Formula  Symmetry  System  Functional  Remark  Result  measured
Sn2SiGeC4  P-4m2  neutral Ge-on-Si antisite, 32-atom cell  HSE06@PBE  -  calculated maximum bandgap in the neighbourhood of the Fermi energy 2.039 eV; calculated highest occupied to lowest unoccupied eigenvalue gap 2.039 eV  -
Te  Pm-3m  (111)-oriented surface, 10.9 Å thick film  DFT-LDA  doubtful  E_vac − EF 5.5 eV  Te (P3121): work function 4.7 eV (polycrystal, preferred literature value)
In2GaSe4  -  sheet  DFT (PBEsol)  -  a-axis length 4.068 Å; vertical distance between the top and bottom atoms 10.18 Å  -
Sr2ZrTiO6  Fm-3m  -  DFT (PBE)  -  largest normal-mode wavenumber at the simulation cell's Brillouin-zone center 814.4 cm^-1  -
In4Ga3As7  P1  neutral indium-on-gallium antisite defect (site 2 of 2), 28-atom cell, μi = μi(pure element)  DFT (PBEsol)  -  defect formation enthalpy ΔHf 0.2 eV  -
rutile-type SiO2  -  (001)-oriented surface, 6.7 Å thick film  DFT (PBEsol)  doubtful: it includes the strain energy of another functional's geometry  surface energy σ 3.1 J m⁻²  SiO2 (amorphous): mean surface energy 0.259 J/m² (296 K, surface in air, HF solution calorimetry)
WS2  P63/mmc  sheet, 1 layer  rev-vdW-DF2  -  CBM depth below vacuum 4.0 eV  WS2 (R3m): electron affinity 3.62 eV (film, 1 layer, inverse photoemission with UPS)
Pb5S3Se2  R-3m  (11-20)-oriented surface, 8.5 Å thick film  DFT (r2SCAN)  doubtful: it includes the strain energy of another functional's geometry  surface energy σ 0.3 J m⁻²  -